Simulation summary

| Crystal | Space group | System | measured | Method | Remark | Result |
|---|---|---|---|---|---|---|
| 4H-SiC | - | +2.4% uniaxial strain along [1-100] | unstrained SiC (4H, P63mc): hole mass = 1 m_e (300 K) | DFT-PBEsol | - | hole mass (harmonic mean over directions) 0.709 m_e; energy relative to the unstrained cell 8.011 meV/atom; uniaxial stress, positive in tension 10.84 GPa |
| gallium aluminum nitride GaAl3N4 | Cm | -0.5% biaxial strain in the (001) plane | Al0.75Ga0.25N (alloy, wurtzite, P63mc): band gap = 5.25 eV (film, 300 K, deep-UV photoluminescence) | HSE06@PBE | - | calculated band gap 4.91 eV |
| NaLuS2 | R-3m | +1.2% shear strain between [1-100] and [11-20] | - | PBEsol+D3 | doubtful | mean electron effective mass 0.45 m_e |
| gallium aluminum phosphide GaAlP2 | R3m | -2.25% biaxial strain in the (11-20) plane | - | GFN1-xTB (tight binding) | - | volume 21.3 Å³/atom |
| Ca2GeO4 | P21/c | - | Ca2GeO4 (α): density = 3.62 g/cm³ | DFT-PBEsol | - | density 3.640 g/cm³; mean distance to the nearest neighbour 1.915 Å; lattice constant a 5.835 Å; lattice constant b 8.270 Å; lattice constant c 9.213 Å; β of the conventional cell 117.2 ° |
| YScIn2N4 | Cm | +4.5% shear strain between [001] and [010] | - | optB88-vdW | - | energy relative to the unstrained cell 8.280 meV/atom; shear stress 4.454 GPa |
| WMoSTe2Se | Pmn21 | +2.4% biaxial strain in the (010) plane | - | PBE+D3(BJ) | - | lattice constant a 3.428 Å; lattice constant b 13.16 Å; lattice constant c 5.886 Å; density 8.080 g/cm³; mean distance to the nearest neighbour 2.561 Å; shortest distance from Mo to its first shell of neighbours 2.423 Å |
| GaIn2N3 | P-3m1 | - | - | DFT-PBE | - | density 7.908 g/cm³; mean distance to the nearest neighbour 2.263 Å; lattice constant a 3.229 Å; lattice constant c 7.937 Å; mean distance from the Ga site to its 6 nearest neighbours 2.205 Å |
| PbGeO2 | P4mm | - | - | DFT (LDA) | - | formation energy -1.24 eV/atom |
| WMoS4 | P-6m2 | +3.6% uniaxial strain along [0001] | - | DFT (LDA) | - | volume 17.6 Å³/atom |
| titanium hafnium niobium carbide Ti2Hf3Nb2C7 | Imm2 | +1.5% biaxial strain in the (001) plane | - | DFT-r2SCAN | - | volume 11.8 Å³/atom |
| cubic perovskite LiNbO3 | - | - | - | DFT-PBE | doubtful | hole mass (harmonic mean over directions) 1.669 m_e |
| strontium manganese boride SrMn6B4 | P-3m1 | - | - | DFT-PBE | - | lattice constant a 5.757 Å; lattice constant c 5.080 Å |
| TiRu3O8 | Immm | +1.6% biaxial strain in the (001) plane | - | PBE+D2 | - | density of states within about 0.4 eV of the Fermi level 0.699 states/eV per atom |
| Fe-Ni compound Fe2Ni5 | C2/m | - | - | DFT-PBEsol | - | lattice constant a 8.177 Å; lattice constant b 2.461 Å; lattice constant c 7.414 Å; density 9.065 g/cm³; mean distance to the nearest neighbour 2.442 Å; β of the conventional cell 95.73 ° |
| ilmenite-type NaNbO3 | - | - | - | GLLB-SC | doubtful | mean electron effective mass 2.52 m_e |
| CdZn3S3Se | Pm | +1% biaxial strain in the (001) plane | - | WC | - | calculated band gap 1.44 eV |
| Pb2TiSnO6 | P4/mmm | - | - | DFT (LDA) | - | volume 12.5 Å³/atom |
| copper lead oxide Cu2PbO2 | C2/c | - | band gap = 1.7 eV (powder, optical measurement) | PBE0 | - | calculated band gap 2.44 eV |
| B3Al2Sb5 | C2 | - | - | DFT-r2SCAN | - | volume 22.1 Å³/atom |
| Cd2HgSeTe2 | P3m1 | +0.75% biaxial strain in the (0001) plane | - | DFT-PBEsol | - | volume 32.7 Å³/atom |
| BAlN2 | P-4m2 | - | - | RPBE | - | energy relative to the Cm structure 7.16 meV/atom |
| lead manganese oxide PbMnO4 | P21/c | - | - | DFT-r2SCAN | - | net magnetic moment 0.17 μB/atom |
| BaMgOSe | Pm | - | - | SevenNet-l3i5 (machine-learned potential) | - | lowest optical phonon at the zone centre (negative if imaginary) 26.94 cm⁻¹ |
| GeSi3O8 | P2/m | +3% uniaxial strain along [100], other dimensions held | - | DFT-PBEsol | doubtful | energy relative to the unstrained cell 7.957 meV/atom |
| BiSb3Se6 | - | sheet | - | MACE-MPA-0+D3(BJ) (machine-learned potential) | - | formation energy -0.28 eV/atom |
| In5P3AsSb | R3m | - | - | GFN1-xTB (tight binding) | without LO-TO splitting | highest zone-center phonon frequency 341 cm-1 |
| tantalum arsenide Ta3As5 | Pmmm | at 12 GPa | - | SCAN | - | calculated band gap 0.00 eV |
| Ta-Ti compound TaTi3 | Fm-3m | - | - | DFT-PBEsol | - | density of states within about 0.2 eV of the Fermi level 2.117 states/eV per atom; mean Fermi velocity 2.638 10⁵ m/s; largest spin moment on one atom 0.000 μB |
| yttrium scandium tantalum oxide YScTa2O8 | P2 | +0.75% biaxial strain in the (010) plane | - | PET-OMat-S (machine-learned potential) | - | energy relative to the unstrained cell 1.326 meV/atom; mean in-plane stress, positive in tension 2.249 GPa |
| MoS2 | - | sheet, +3% biaxial strain in its plane | - | DFT-HSE06 | - | calculated band gap 1.71 eV |
| manganese nickel oxide MnNi7O8 | Fm-3m | - | - | PBE+U | - | largest spin moment on one atom 4.550 μB |